Simulation summary

(H3O)PbI3 (space group R3, rhombohedral) was studied in HSE06, where its theoretical smallest direct gap equals 3.68 eV.

zinc cyanamide (ZnCN2) (space group I-42d, tetragonal) was studied in HSE06, where its theoretical smallest direct gap equals 5.30 eV.

Within PBEsol, NaAsS2 (space group C2/c) is found to have a theoretical smallest direct gap of 1.19 eV. In the lab, NaAsS2 (P21/c) shows a band gap of 2.23 eV.

SnGeF4 (space group P2_1, monoclinic) was studied in HSE06, where its theoretical smallest direct gap equals 5.20 eV.

BaUO2F4 (space group P-1, triclinic) was studied in HSE06, where its theoretical smallest direct gap equals 4.99 eV.

Within HSE06+D3, Cu3Sn4Se2I7 (space group P3m1, trigonal) is found to have a theoretical smallest direct gap of 0.74 eV, a mass density of 5.83 g/cm^3 and an energy above the lowest-energy combination of other phases of 43 meV atom⁻¹.

Within HSE06, Na4BaBi2 (space group R-3m) is found to have a theoretical smallest direct gap of 0.61 eV.

Within r²SCAN, CaTiN2 (space group P6_3/mmc, hexagonal) is found to have a theoretical smallest direct gap of 1.32 eV.

Cs3TlF6 (space group Fm-3m, cubic) was studied in HSE06, where its theoretical smallest direct gap equals 6.06 eV.

Within r²SCAN, BaMg2P2 (space group I4/mmm, tetragonal) is found to have a theoretical smallest direct gap of 1.63 eV.

Within r2SCANh, NaLi3H4 (space group Cmmm, orthorhombic) is found to have a theoretical smallest direct gap of 4.79 eV and a mass density of 1.04 g/cm^3.

MgPo (space group P63mc) was studied in HSE06, where its theoretical smallest direct gap equals 1.83 eV, its mass density equals 5.25 g/cm^3 and its energy above the lowest-energy combination of other phases equals -378 meV atom⁻¹. When MgPo (NiAs type, P63/mmc) is measured, the density is 6.7 g/cm³ (calculated from lattice parameters).

Within r²SCAN, YBiSb2O8 (space group C2, monoclinic) is found to have a theoretical smallest direct gap of 3.32 eV.

Within HSE06, Rb2ZrBr6 (space group Fm-3m, cubic) is found to have a theoretical smallest direct gap of 3.76 eV.

Within HSE06, SrPbAlNbO6 (space group Imm2, orthorhombic) is found to have a theoretical smallest direct gap of 0.53 eV.

GeSiO3 (space group R-3, rhombohedral) was studied in HSE06, where its theoretical smallest direct gap equals 4.83 eV.

Within HSE06, Sr2TiO3(TeO3) (space group R3, rhombohedral) is found to have a theoretical smallest direct gap of 4.16 eV.

Within HSE06, aluminum thiophosphate (AlPS4) (space group P-42c, tetragonal) is found to have a theoretical smallest direct gap of 3.94 eV.

Within PBEsol, CsK2CuSi4 (space group Ama2, orthorhombic) is found to have a theoretical smallest direct gap of 1.44 eV.

BiCl2F (space group Pnma, orthorhombic) was studied in HSE06, where its theoretical smallest direct gap equals 4.22 eV.

Within HSE06, Ca3MgSi2 (space group Pmc2_1, orthorhombic) is found to have a theoretical smallest direct gap of 0.55 eV.

Within HSE06, manganese telluride (MnTe) (space group P6_3/mmc, hexagonal) is found to have a theoretical smallest direct gap of 2.35 eV. When MnTe (NiAs type, P63/mmc) is measured, the smallest direct gap is 1.3 eV (approximate).

BiBr2Cl (space group C2/m, monoclinic) was studied in HSE06, where its theoretical smallest direct gap equals 3.71 eV.

KAg (space group Fm-3m, cubic) was studied in HSE06, where its theoretical smallest direct gap equals 1.60 eV, its mass density equals 2.74 g/cm^3 and its energy above the lowest-energy combination of other phases equals 178 meV atom⁻¹.

Within r2SCAN+rVV10, HfZr2Cl6 (space group Cm, monoclinic) is found to have a theoretical smallest direct gap of 1.39 eV.

Within HSE06, Cs2ZrS2Cl2 (space group I4/mmm) is found to have a theoretical smallest direct gap of 1.79 eV.

Within HSE06, Al2Ge2O7 (space group C2/m, monoclinic) is found to have a theoretical smallest direct gap of 5.79 eV, a mass density of 4.41 g/cm^3 and an energy above the lowest-energy combination of other phases of 112 meV atom⁻¹.

MgAl2S4 (space group P63mc) was studied in HSE06, where its theoretical smallest direct gap equals 3.17 eV. When MgAl2S4 (Pnma) is measured, the optical gap is 4.33 eV (at 13 K, by optical absorption, on a single crystal).

NaInTe2 (space group I-42d, tetragonal) was studied in HSE06, where its theoretical smallest direct gap equals 2.12 eV.

PbBi2O4 (space group R-3m) was studied in PBE, where its theoretical smallest direct gap equals 2.42 eV.

Within HSE06, Rb2PdO2 (space group Immm) is found to have a theoretical smallest direct gap of 3.24 eV.

K3Sn3Sb2As (space group Cmc21) was studied in HSE06, where its theoretical smallest direct gap equals 0.92 eV.